Q: What does GGA-PBEsol give for Cd2OS (P3m1) (remark: without LO-TO splitting)?
A: The highest-frequency Γ mode without LO–TO splitting is 412 cm^-1.

Q: What does rMS-RPBEl give for CGe3SnTi3 (P3m1)?
A: The V/N is 18.6 A^3/atom.

Task: estimate the GGA-PBEsol result for Br6Cs2MnSr (Fm-3m).
Answer: V/N 34.8 A^3/atom

Task: estimate the HSE result for t-O2Zr (+3% strain along the [100] axis, no transverse cell relaxation).
Answer: computed direct band gap 5.591 eV
Experimentally, O2Zr (tetragonal, P42/nmc) has a smallest direct gap of 5.87 eV (film, nanostructure, 5 nm layers in Al2O3 nanolaminate, Al2O3 absorption subtracted, optical transmission and reflection).

Task: estimate the PET-OMat-S (machine-learned potential) result for Sn3SeTe2 (C2/c).
Answer: V/N 31.1 A^3/atom

Task: estimate the r²SCAN result for AgBaGeNaSe4 (I-4).
Answer: V/N 27.8 A^3/atom

Q: What does GGA-PBEsol give for Cu2RhTi (I4/mmm)?
A: The elastic stiffness constant C13 is 146.3 GPa, the elastic stiffness constant C33 is 262.8 GPa, the elastic stiffness constant C44 is 113.5 GPa, the polycrystalline Poisson's ratio ν (Hill average) is 0.342, the longitudinal acoustic velocity (polycrystalline average) is 5.622 km/s and the speed of sound (shear waves, polycrystal) is 2.754 km/s.

Task: estimate the r2SCAN+SOC result for double perovskite AgCl6Cs2Tl.
Answer: E_form -1.48 eV/atom

Q: What does PET-OMat-S+D3(BJ) (machine-learned potential) give for KBaAs (F-43m)?
A: The V/N is 38.9 A^3/atom.

Q: What does HSE give for SrAg2Te2 (P-3m1) (remark: doubtful: the cell is unstable against strain in DFT)?
A: The elastic stiffness constant C44 is 3.19 GPa and the polycrystalline Poisson's ratio ν (Hill average) is 0.393.

Task: estimate the PET-OMat-S+D3(BJ) (machine-learned potential) result for CuGa2LiS2Se2 (C2) ((010)-plane biaxial strain: +2.4%, cell clamped out of plane).
Answer: E(ε) − E(0) 8.845 meV/atom and ⟨σ_∥⟩ (tension positive) 2.760 GPa

Task: estimate the DD-RSH-CAM result for alpha-cristobalite SiO2 (P41212) (-0.5% biaxial strain in the (001) plane).
Answer: computed bandgap 10.84 eV
In the lab, unstrained SiO2 (amorphous, fused silica) shows a band gap of 9.0 eV (298 K).

Task: estimate the HSE result for ordered Mg0.5Zn0.5RhN (P4/mmm).
Answer: V/N 11.9 A^3/atom

Task: estimate the r²SCAN result for Pt2Cu3Ni3 (Fmmm).
Answer: V/N 12.2 A^3/atom

Q: What does HSE06+D3(BJ) give for FI5P3Rh3 (P31m)?
A: The computed bandgap is 0.78 eV.

Q: What does HSE give for F6NiSn (R-3)?
A: The lattice constant a is 5.303 angstrom, the c lattice constant is 13.77 angstrom, the density ρ is 4.327 g/cm³, the ⟨d_NN⟩ is 1.974 angstrom, the minimum first-shell distance around Sn is 1.969 angstrom and the largest Sn–ligand distance in the first coordination shell is 1.969 angstrom.
In experiments on it, a = 5.15 Å (powder, uncertain last digit).

Task: estimate the r2SCAN+D4 result for BaSiO3 (R-3m) (-1.5% uniaxial strain along [1-100]).
Answer: computed bandgap 4.54 eV

Q: What does r²SCAN give for BaP3 (P21/c)?
A: The E_form is -0.83 eV/atom.

Q: What does r2SCAN+D3(BJ) give for BeSe2Zn (I-42d) ([110], [001] shear strain component = +4.5%)?
A: The E(ε) − E(0) is 6.763 meV/atom and the τ is 2.477 GPa.

Task: estimate the HSE result for CZr2 (P-3m1) (remark: doubtful).
Answer: ⟨v_F⟩ 4.303 10⁵ m/s

Q: What does PBEsol+D3(BJ) give for Hg2In2Sr (I4/mmm)?
A: The N(E) within ~0.2 eV of E_F is 0.381 states/eV per atom.

Task: estimate the optB88-vdW result for ordered Ga0.5Al0.5N (R3m) ((0001) in-plane biaxial strain of +3.6%).
Answer: V/N 11.8 A^3/atom

Task: estimate the GGA-PBEsol result for BInSb2 (P-4m2) (+0.8% uniaxial deformation along [001]).
Answer: average transverse strain -0.274 %

Task: estimate the r²SCAN result for ordered Mg0.8Zn0.2O (Immm) (at a pressure of 4 GPa).
Answer: Tr(κ_L)/3 at 300 K 25.17 W/m·K and average lattice thermal conductivity of the isotopically pure crystal at 300 K 26.41 W/m·K